First-principles data

| Formula | Space group | Case | Theory | Remark | Result | measured |
|---|---|---|---|---|---|---|
| Li2 Sr1 | Fd-3m | - | r²SCAN | - | energy of formation 0.00 eV per atom | - |
| Ca1 Mg1 O1 S1 | Cm | - | BLYP | doubtful: the cells may differ in a second way, such as a distortion that only some of them made, so their differences needn't come from the stated change | volume 20.0 Å³ per atom | - |
| I3 In1 O9 | P63 | - | PET-OMat-S (machine-learned potential) | - | volume 17.0 Å³ per atom | volume 15.97 Å³/atom (293 K, diffraction) |
| La1 Rh6 Sn4 Y1 | P6/mmm | - | BLYP | doubtful | density of states within about 0.4 eV of the Fermi level 0.412 states/eV per atom | - |
| ordered NiP0.5As0.5 | Amm2 | +1.5% uniaxial deformation along [010] | GGA-PBEsol | - | density of states within about 0.4 eV of the Fermi level 0.541 states/eV per atom; energy relative to the unstrained cell 1.263 meV/atom; uniaxial stress, positive in tension 2.174 GPa | - |
| Ge4S7Se | P3m1 | +1% biaxial strain in the (0001) plane | PBE+D3 | - | energy relative to the unstrained cell 1.910 meV/atom; mean in-plane stress, positive in tension 1.441 GPa | - |
| Tl2As2SnS6 | P-3 | -1.2% biaxial strain in the (0001) plane | r²SCAN | - | energy relative to the unstrained cell 2.769 meV/atom; mean in-plane stress, positive in tension -1.385 GPa | - |
| PbSn9 | C2 | - | r²SCAN | - | density of states at the Fermi level 0.394 states/eV per atom | - |
| Pb4MgS4Se | Cm | - | GGA-PBEsol | - | hole mass (harmonic mean over directions) 0.189 m_e | - |
| GeS2 | Ibam | +1.2% biaxial strain in the (001) plane | PET-OMat-S+D3(BJ) (machine-learned potential) | doubtful: it relaxed to a cell whose proportions differ from the given one's by over 8% | energy relative to the unstrained cell 0.592 meV/atom; mean in-plane stress, positive in tension 0.281 GPa | - |
| VSe2 | P-3m1 | +1.5% biaxial strain in the (0001) plane | DFT-LDA | - | net moment 0.00 μB per atom | - |
| La1 O9 Ta3 | C2/m | - | GGA-PBEsol | - | shortest distance from La to its first shell of neighbours 2.601 Å; longest distance from La to its first shell of neighbours 2.797 Å | - |
| ordered Sc0.5Al0.5N | R-3m | - | PET-OMat-S (machine-learned potential) | - | volume 10.0 Å³ per atom | - |
| W2GeSiO8 | Cmmm | - | MACE-MPA-0 (machine-learned potential) | - | lowest optical phonon at the zone centre (negative if imaginary) 99.89 cm⁻¹ | - |
| Ba3 Hf1 O9 Ti2 | Pmm2 | under biaxial strain of +0.8% in the (001) plane | LAK | - | mean electron mass 0.98 electron masses | - |
| ordered LiTa0.5Nb0.5O3 | C2 | under biaxial strain of +1% in the (100) plane | SCAN | - | mean electron mass 2.41 electron masses | - |
| Co1 Cu2 Mn1 O4 | I-4m2 | under biaxial strain of +0.5% in the (001) plane | GGA-PBEsol | - | lattice constant a 4.078 Å; lattice constant c 9.032 Å; density 6.741 g/cm³; mean distance to the nearest neighbour 1.977 Å; shortest distance from Co to its first shell of neighbours 1.932 Å; longest distance from Co to its first shell of neighbours 2.060 Å | - |
| Co1 Fe2 Ni2 | I4/mmm | - | MACE-MPA-0 (machine-learned potential) | - | lowest optical phonon at the zone centre (negative if imaginary) 155.1 cm⁻¹ | - |
| GaAl2BBi4 | P3m1 | - | GGA-PBE | - | energy of formation 0.34 eV per atom | - |
| ordered SnS0.5Se1.5 | P-3m1 | under biaxial strain of -0.5% in the (0001) plane | HSE06@PBE | doubtful: the k-points may have missed a band edge, or a crossing of bands | calculated band gap 1.27 eV | - |
| Co1 Ti1 | Pm-3m | under an applied pressure of 8 GPa | GGA-PBEsol | - | volume 12.2 Å³ per atom | - |
| chalcopyrite-type ZnSnSb2 | - | - | GGA-PBEsol | - | volume 31.1 Å³ per atom | - |
| Ag1 I1 | P63mc | P63mc symmetry prior to optimization | PBE+D3(BJ) | - | volume 31.1 Å³ per atom | Ag1 I1 (P6mm): volume 34.45 Å³/atom (diffraction) |
| ordered Hg0.5Zn0.5Se0.75Te0.25 | Pm | - | PET-OMAD-S (machine-learned potential) | - | energy of formation -0.36 eV per atom | - |
| ordered ZrPCl0.5Br0.5 | - | two-dimensional crystal, -2% in-plane biaxial strain | r²SCAN | - | calculated band gap 0.00 eV | - |
| B1 La1 Sc3 | Pm-3m | - | RPBE | without LO-TO splitting | top optical phonon 381 cm⁻¹ | - |
| fluorite-type CoSi2 | - | under biaxial strain of -3% in the (001) plane | GGA-PBEsol | - | volume 12.2 Å³ per atom | unstrained CoSi2 (Fm-3m): volume 12.87 Å³/atom (diffraction) |
| Cr1 Ge1 Mn1 | Ima2 | - | GGA-PBE | - | largest spin moment on one atom 2.720 μB | - |
| rocksalt BaSe | Fm-3m | under biaxial strain of +1.6% in the (001) plane | MACE-MPA-0 (machine-learned potential) | - | lowest optical phonon at the zone centre (negative if imaginary) 91.65 cm⁻¹ | - |
| Se2 Sn1 | - | two-dimensional crystal | HSE03 | - | calculated smallest direct gap 1.603 eV | - |
| Ba2 O6 Sn1 Ta1 | P4/mmm | - | GGA-PBEsol | - | volume 14.5 Å³ per atom | - |
| ordered Hf0.5Zr0.5O2 | P-4m2 | under biaxial strain of +1.5% in the (100) plane | r²SCAN | without LO-TO splitting | top optical phonon 657 cm⁻¹ | - |